Simulation summary

HfZrMoN3 in P6_3mc, #186 was studied in DFT (PBEsol), where its DOS within ~0.4 eV of E_F equals 0.455 states/eV per atom.
Within DFT (PBEsol), substitutional Ni on the Ru site in B2 TiRu in Pm-3m, #221 (1 in 16) is found to have a DOS within ~0.4 eV of E_F of 0.411 states/eV per atom.
Within PET-OMat-S (machine-learned potential), substitutional Nb on the Ba site in cubic barium stannate (1 in 8) is found to have a substitution energy E_sub of 4.47 eV.
Measurements on SiS2 (Ibam) find a = 5.564 Å (structure determination, on the paper's own axes). Within r2SCAN+rVV10, orthorhombic silicon disulfide is found to have an a-axis length of 5.528 Å, a lattice constant b of 9.554 Å and a unit-cell edge length c of 5.524 Å.
HfZr3CN3 in P4mm, #99 was studied in rev-vdW-DF2 (remark: doubtful: it includes the strain energy of another functional's geometry), where its enthalpy of formation equals -1.80 eV per atom.
Within DFT (PBEsol), TaFe3 in Pm-3m, #221 is found to have a mean atomic volume of 11.9 Å³ per atom.
Within DFT (PBEsol), AgTaSe2S in Cmc2_1, #36 (remark: doubtful: the gap is so narrow that the bands may be crossed or inverted) is found to have a computed E_g of 0.06 eV.
A slab cut parallel to the (110) plane of Ti2MoAl (about 14 Å thick, with Ta for the outermost Ti) was studied in r2SCAN meta-GGA, where its vacuum work function equals 4.96 eV.
Within r2SCAN meta-GGA, substitutional Ge on the Al site (site 2 of 2) in Ti12NiAl3 in P4/mmm, #123 (1 in 6) is found to have a substitution energy E_sub of -0.66 eV.
Within DSH, the neutral O self-interstitial in barium bismuth oxyborate in C2/m, #12 (42-atom cell) is found to have a computed maximum gap around the Fermi energy of 5.231 eV and a computed occupied-unoccupied gap of 5.231 eV.
Substitutional Gd on the Y site in YCu2Zn3 in P6/mmm, #191 (1 in 6) was studied in r2SCAN meta-GGA, where its DOS within ~0.4 eV of E_F equals 0.438 states/eV per atom, its near-E_F spin polarization equals -1.16 %, its net μ_spin per cell equals 7.409 Bohr magnetons and its maximum site-projected spin moment equals 7.182 Bohr magnetons.
BeMg2TeSeS in Cm was studied in PET-OMAD-S (machine-learned potential), where its enthalpy of formation equals -0.94 eV per atom.
A neutral As vacancy (site 2 of 2) in Rb2Cd5As4 in Cmcm, #63 (44-atom cell, from the pure elements) was studied in r2SCAN meta-GGA, where its defect formation energy equals 2.35 eV.
Within HSE06 hybrid DFT, Pt16Au2Ag9 in Cm, #8 (middle pair) is found to have a DOS within ~0.4 eV of E_F of 0.596 states/eV per atom.
A neutral Se vacancy (site 3 of 3) in Cd4SnSe5 in C2/m, #12 (30-atom cell, from the pure elements) was studied in r2SCAN+D3(BJ)-ATM (remark: doubtful: it includes the strain energy of another functional's geometry), where its defect formation energy equals 3.00 eV.
Within TM, HfV8Mo2W in P3m1, #156 is found to have a DOS within ~0.4 eV of E_F of 0.769 states/eV per atom.